* InAlO3 in R32, +1% biaxial strain in the (0001) plane: r2SCAN meta-GGA (remark: doubtful) hole eff. mass (directional harmonic avg.) 1.753 m0
* tetragonal Sr₂BiNbO₆ in I4/m, no. 87: DFT (PBE) (remark: doubtful: it includes the strain energy of another functional's geometry) heat of formation -2.44 eV per atom
* monoclinic Y₂GeSiO₇ in Cm, no. 8: DFT (PBE) hole eff. mass (directional harmonic avg.) 3.116 m0
* orthorhombic Y₂PCl₂F in Pmmm, no. 47: DFT (PBEsol) V/N 24.4 Å3/atom
* orthorhombic ordered Zr₀.₇₅Hf₀.₂₅O₂ in Amm2, no. 38, biaxially strained by +1.5% in the (001) plane: DFT (PBEsol) V/N 11.3 Å3/atom
* orthorhombic Nb₂Ti₃N₅ in Immm, no. 71: DFT (PBEsol) mass per unit volume 6.768 g/cm³, average nearest-neighbor distance ⟨dNN⟩ 2.110 Å, lattice parameter a 2.998 Å, cell length b 4.273 Å, c-axis lattice parameter 15.30 Å, mean bond length between the Nb site and its 6 nearest neighbours 2.178 Å
* bayerite H₃AlO₃, biaxially strained by -3% in the (100) plane: MACE-MPA-0+D3(BJ) (machine-learned potential) E_strain 10.36 meV per atom, mean in-plane stress σ∥ (positive = tensile) -7.847 GPa
* rhombohedral GaBP₂ in R3m, no. 160: DFT-LDA K0 116 GPa
* trigonal In₃GaAl₂N₆ in P3m1, no. 156, biaxially strained by +1.2% in the (112̄0) plane: HSE06@PBE calculated band-gap energy 1.49 eV
* beta-mercury(II) sulfide in F4̄3m, no. 216: MACE-MPA-0 (machine-learned potential) (remark: without LO-TO splitting) highest-frequency Γ mode without LO–TO splitting 150 cm⁻¹; vs lab value: HgS (F-43m): highest zone-centre phonon 177 cm⁻¹ (film, optical spectra)
* B3PAs2 in Imm2, +2.4% biaxial strain in the (100) plane: PBEsol+D3(BJ) calculated smallest valence-to-conduction band gap at the same k-point 1.484 eV
* sphalerite zinc telluride, biaxially strained by +3% in the (001) plane: DFT (PBE) calculated smallest valence-to-conduction band gap at the same k-point 0.724 eV; vs lab value: unstrained ZnTe (F-43m): band gap 2.39 eV (2 K)
* orthorhombic Pd₂Au₂In₃Sn in Amm2, no. 38, +2.4% strain applied along the [001] axis: DFT-LDA maximum first-shell bond length around indium 3.115 Å, average lateral strain -0.954 %
* ZnSiN2 in P3m1, +2.25% shear strain between [11-20] and [1-100]: DFT (PBE) calculated band-gap energy 0.56 eV
* monoclinic Fe₂Co₂BC in Pm, no. 6: PET-OMat-S (machine-learned potential) lowest optical phonon frequency at Γ (imaginary shown as negative) 145.3 cm⁻¹
* BeGeP2 in I-42d, -3% uniaxial strain along [001]: RPBE calculated band-gap energy 0.77 eV
* hexagonal InGaSSe in P6̄m2, no. 187: GW (G₀W₀@PBE) calculated band-gap energy 1.39 eV
* rutile tungsten(IV) oxide: LAK N(E) within ~0.2 eV of EF 0.223 states/eV per atom
* 4H-stannic sulfide: r2SCAN+rVV10 calculated band-gap energy 1.56 eV; vs lab value: band gap 2.22 eV (4-layer polytype, optical absorption)
* monoclinic ZrSnHf₂Si₂O₁₂ in C2, no. 5: DFT (PBE) electron band mass 0.92 m0
* InGaAlN3 in Cc: MACE-MPA-0 (machine-learned potential) V/N 12.5 Å3/atom
* tetragonal Li₂NaGa₂ in I4/mmm, no. 139: DFT (PBEsol) V/N 20.7 Å3/atom
* orthorhombic Cd₃F₂Br₂Cl₂ in Fmmm, no. 69, +2% strain applied along the [010] axis: r2SCAN meta-GGA ⟨ε∞⟩ 2.846
* tetragonal Na₂TaNbO₆ in P4/mmm, no. 123: DFT (PBEsol) elastic tensor component C33 454.8 GPa, elastic tensor component C44 77.76 GPa, νH 0.264, vL (polycrystal) 7.901 km/s, polycrystalline shear wave velocity 4.474 km/s, Debye characteristic temperature from elastic data 641.9 K